Simulation summary

orthorhombic CoNiB$_2$(010) slab (Pmc2$_1$, #26), d$_{slab}$ = 3.9 Å by DFT-LDA -> electron work function 5.46 eV
trigonal RuIrCo(11-20) slab (P3m1, #156), d$_{slab}$ = 5.3 Å by DFT-LDA -> electron work function 5.05 eV
cubic BaPtAs(001) slab (P2$_1$3, #198), d$_{slab}$ = 6.7 Å by GGA-PBEsol -> electron work function 3.39 eV
hexagonal FeGe(10-10) slab (P6/mmm, #191), d$_{slab}$ = 11.5 Å by GGA-PBE -> electron work function 4.48 eV
HfTiSi2 (Pmn21), (100) surface, 5.5 Å film by GGA-PBE -> electron work function 3.97 eV
hexagonal diamond Sn(0001) slab (P6$_3$/mmc, #194), H-terminated 15.4 Å slab by GGA-PBE -> electron work function 4.51 eV
monoclinic HfZrSe$_2$Te$_2$ (Pm, #6), ultrathin sheet, 2 layers thick by DFT-LDA (remark: doubtful) -> electron work function 5.11 eV
4H-Ag(0001) slab, d$_{slab}$ = 16.4 Å by GGA-PBEsol -> electron work function 4.57 eV [lab value: Ag (Fm-3m): work function = 4.74 eV]
epsilon-Ti$_2$N(001) slab, d$_{slab}$ = 6.0 Å by GGA-PBEsol -> electron work function 3.19 eV
cubic TiC(001) slab, d$_{slab}$ = 10.7 Å by GGA-PBEsol -> electron work function 4.70 eV [lab value: work function = 3.8 eV ((001) face, experiment quoted from Oshima et al.)]
monoclinic YCI (C2/m, #12), ultrathin sheet, 1 monolayer by vdW-DF-cx -> electron work function 4.50 eV
trigonal SrInAl$_2$Sb(11-20) slab (P3m1, #156), d$_{slab}$ = 9.0 Å by GGA-PBEsol -> electron work function 3.30 eV
RhCo2, (001) film, about 12 Å thick ({110} on the underlying cubic axes), with Ru for the outermost Co by GGA-PBEsol -> electron work function 4.73 eV
ZrSnSe2S2, sheet by r²SCAN -> electron work function 6.04 eV
Nb2AsP (Imm2), (010) surface, 5.1 Å film by DFT-LDA -> electron work function 4.65 eV
TaNbAl6 (C2/m), (010) surface, 3.8 Å film by r²SCAN -> electron work function 4.28 eV
ε-FeSi-type NiSi(001) slab, d$_{slab}$ = 11.2 Å by GGA-PBEsol -> electron work function 4.78 eV [lab value: NiSi (Pnma): work function = 4.82 eV]
lautite (CuAsS) (Pnma, #62), (001) face, d$_{slab}$ = 10.9 Å by DFT-LDA -> electron work function 5.12 eV
rock-salt TiN (Fm-3m), (110) surface, 9.0 Å film by DFT-LDA -> electron work function 3.16 eV [lab value: TiN (Fm-3m): work function = 3.75 eV]
L10 PtNi (P4/mmm), (110) surface, 7.6 Å film by GGA-PBEsol -> electron work function 5.44 eV
orthorhombic Si$_5$C(100) slab (Imm2, #44), d$_{slab}$ = 5.3 Å by GGA-PBE -> electron work function 5.10 eV
tetragonal BiMoN$_3$ (P4mm, #99), ultrathin sheet, 2 layers thick by DFT-LDA (remark: doubtful) -> electron work function 8.70 eV
antifluorite Ir$_2$P(111) slab, d$_{slab}$ = 12.9 Å by rev-vdW-DF2 -> electron work function 5.27 eV
tetragonal LaCo$_2$GeSi(100) slab (I4mm, #107), d$_{slab}$ = 8.0 Å by GGA-PBE -> electron work function 4.03 eV
WAs2 (C2/m), (100) surface, 8.0 Å film by r²SCAN -> electron work function 4.73 eV
Hf3CN2 (I4/mmm), (110) surface, 11.4 Å film by GGA-PBE -> electron work function 2.57 eV
omega-Zr (P6/mmm), (0001) surface, 14.5 Å film by GGA-PBEsol -> electron work function 3.49 eV [lab value: Zr (P63/mmc): work function = 4.05 eV (photoelectric measurement)]
hexagonal TaSi$_2$(0001) slab, d$_{slab}$ = 8.7 Å by vdW-DF2 -> electron work function 4.16 eV [lab value: TaSi2 (P6222): work function = 4.71 eV (298 K)]
NiMoP2 (P63/mmc), (11-20) surface, 5.0 Å film by r²SCAN -> electron work function 4.89 eV
monoclinic CuGaI$_4$ (C2/m, #12), ultrathin sheet, 3 layers thick by PBEsol+D3 -> electron work function 5.03 eV
orthorhombic PtNi$_2$(100) slab (Immm, #71), d$_{slab}$ = 6.7 Å by GGA-PBE -> electron work function 4.68 eV
rhombohedral ordered Ge$_{0.5}$Si$_{0.5}$C(11-20) slab (R3m, #160), d$_{slab}$ = 6.4 Å by GGA-PBE -> electron work function 4.72 eV